{"compound": "Tl2SnZn2Te4", "space_group": "C2/m", "method": "HISS", "theoretical E_gap [eV]": 0.97}
{"compound": "Au2GaAlSe4", "space_group": "I-42m", "method": "DFT (LDA)", "theoretical E_gap [eV]": 0.00}
{"compound": "ScTaO4", "space_group": "Cmmm", "method": "HISS", "theoretical E_gap [eV]": 5.10}
{"compound": "WSe2", "space_group": "P42/mnm", "method": "hybrid DFT (HSE06)", "theoretical E_gap [eV]": 0.00, "lab value": "WSe2 (2H, P63/mmc): band gap 1.2 eV"}
{"compound": "Mg2CdSe2Te", "space_group": "Cmc21", "system": "-2% uniaxial strain along [100]", "method": "optB86b-vdW", "theoretical E_gap [eV]": 1.75}
{"compound": "LaAu2Zn2", "space_group": "I4/mmm", "system": "+1% uniaxial strain along [001]", "method": "HISS+SOC", "theoretical E_gap [eV]": 0.00}
{"compound": "ZnAg3", "space_group": "Pm-3m", "method": "HSEsol", "theoretical E_gap [eV]": 0.00}
{"compound": "NaLi2P", "space_group": "Fm-3m", "method": "GW (G0W0@HSE06)", "theoretical E_gap [eV]": 2.80}
{"compound": "Ge2TeSe6", "space_group": "C2/m", "system": "on the lattice of Sn2TeSe6", "method": "r2SCAN+rVV10", "theoretical E_gap [eV]": 0.00}
{"compound": "LiTlS", "space_group": "P3m1", "method": "DFT (LDA)", "theoretical E_gap [eV]": 0.66}
{"compound": "Zn7S2Se2Te3", "space_group": "C2/m", "system": "on the lattice of Sn7S2Se2Te3", "method": "DFT (PBEsol)", "theoretical E_gap [eV]": 0.00}
{"compound": "Cs3RbAu2Bi2", "space_group": "Pm", "method": "EV93", "theoretical E_gap [eV]": 1.10}